Calculated properties

Crystal  Symmetry  System  Method  Remark  Result  experimental value
In4PSb3  I-42m  -  CAM-B3LYP  -  calculated band gap 2.40 eV  -
Ru2RhNi2Ga5  R-3m  -1% uniaxial strain along [0001]  PBEsol+DMFT  -  largest screened d-shell local moment in the paramagnetic phase 0.096 μ_B; highest instantaneous on-site magnetic moment of the d electrons 1.431 μ_B; quasiparticle mass renormalization 1.191  -
PtS2Se2Ta  C2/m  -  TM  -  calculated band gap 0.00 eV  -
FeNi3Pt3  R3m  -  PBEsol+DMFT  -  largest screened d-shell local moment in the paramagnetic phase 2.566 μ_B; highest instantaneous on-site magnetic moment of the d electrons 2.806 μ_B  -
Pb2S3Sn  Pmmn  -  rMS-RPBEl  -  mean atomic volume 27.2 Å³/atom  -
AlCr3Y2  R-3m  -  r²SCAN  doubtful: a missing or small moment may come from starting with too little spin, or none  volumetric mass density 5.768 g/cm³; mean NN distance 2.738 Å; a-axis length 5.110 Å; lattice constant c 13.78 Å; average nearest-neighbor distance at the 6-coordinate Cr site 2.613 Å  -
AlCr4CuSe8  F-43m  under uniaxial strain of +1% in the [110] direction  HSE06  -  net spin moment 0.86 μB/atom  -
Fe3IrSi4  R3  -  LDA  -  density of states N(E) averaged over approximately E_F ± 0.2 eV 0.752 states/eV per atom; spin polarisation of the electronic states near the Fermi level 25.73 %; largest local spin magnetic moment μ_spin 0.359 μ_B  -
chalcopyrite-type zinc germanium phosphide  -  -  r²SCAN  -  calculated smallest direct gap 1.632 eV  smallest direct gap = 2.34 eV (chalcopyrite, 298 K, at Gamma)
CaMg  Pm-3m  -  HSE06  -  calculated band gap 0.00 eV  -
AlAs3Ga2  I-4m2  -  MS2  -  mean atomic volume 22.7 Å³/atom  -
Ge5Si5Sn4  R3m  biaxially strained by +2% in the (0001) plane  vdW-DF2  -  strain energy E_s 6.943 meV atom⁻¹; average in-plane stress (σ_xx + σ_yy)/2 (tensile > 0) 1.972 GPa  -
Ba4YSbO8  Cmmm  -  evGW0@r²SCAN  -  calculated smallest direct gap 4.949 eV  -
AlAsHf3  Cmcm  -  r²SCAN+SOC  doubtful: it includes the strain energy of another functional's geometry  enthalpy of formation -0.51 eV per atom  -
C6H16O14  P-1  at 0.5 GPa  HSE06+D3  -  calculated smallest direct gap 7.205 eV  -
Ca2MnBiO6  C2/m  -1.6% uniaxial strain along [010]  MACE-MPA-0 (machine-learned potential)  -  strain energy E_s 1.854 meV atom⁻¹; uniaxial normal stress (compression negative) -2.836 GPa  -
O5Ti4  I4/m  biaxially strained by -1% in the (001) plane  HSE12s  -  mean atomic volume 9.7 Å³/atom  -
HfV4Mo  Cmmm  -  GGA-PBEsol  -  mean atomic volume 14.7 Å³/atom  -
ordered Cs0.5Na0.5BiTi2O6  Amm2  biaxially strained by -1% in the (001) plane  HSE06  -  mean atomic volume 14.0 Å³/atom  -
CrPt4  I4/m  -  GGA-PBEsol  not the ground state  net spin moment 0.22 μB/atom  -
Y2Ni2Ga3  C2/m  +1.5% shear strain between [010] and [001]  PET-OMat-S (machine-learned potential)  -  strain energy E_s 0.889 meV atom⁻¹; shear stress 1.051 GPa  -
magnesium metagermanate  P4mm  -  r²SCAN  doubtful  orientationally averaged effective hole mass (harmonic average) 1.216 m_e  -
Nb2VMn3  P63/mmc  spins parallel  WC  doubtful  net spin moment 0.38 μB/atom  -
SrRuTeO6  P312  -0.75% biaxial strain in the (0001) plane  SCAN  -  net spin moment 0.22 μB/atom  -
Ni6Ti7  R-3m  biaxially strained by +1.5% in the (0001) plane  r²SCAN  -  ε_zz (z normal to the (0001) plane) -1.428 %  -
Hf2SnSSe5  P3m1  +1% biaxial strain in the (0001) plane  HSE06+D3  -  a-axis length 3.779 Å; lattice constant c 18.84 Å; volumetric mass density 6.436 g/cm³; mean NN distance 2.652 Å; shortest Se nearest-neighbour distance 2.669 Å; distance from Se to its farthest first-shell neighbor 2.689 Å  -
HfMo2N4V  P3m1  biaxially strained by +1% in the (0001) plane  GGA-PBEsol  doubtful: the average over energy may be far from the value at the Fermi level itself, and can even change the other way  density of states N(E) averaged over approximately E_F ± 0.2 eV 0.455 states/eV per atom  -
cubic BaPbO3  Pm-3m  -  SevenNet-l3i5 (machine-learned potential)  -  mean atomic volume 16.5 Å³/atom  BaPbO3 (C2/m): volume = 15.47 Å³/atom (diffraction)
AgBa2Hg4Sb3  P-4m2  -  PET-OMat-S (machine-learned potential)  doubtful: it relaxed to a cell whose proportions differ from the given one's by over 8%  mean atomic volume 30.8 Å³/atom  -
rock-salt yttrium phosphide  Fm-3m  -  MS2  -  mean atomic volume 22.8 Å³/atom  volume = 22.57 Å³/atom (diffraction)
SiTe  Cmc21  +0.75% uniaxial strain along [001]  SCAN0  -  calculated smallest direct gap 1.946 eV  -
CdPb2SeSn3Te5  Cm  lattice fixed to that of MgPb2Sn3Te5Se  HSE06  -  calculated band gap 0.67 eV  -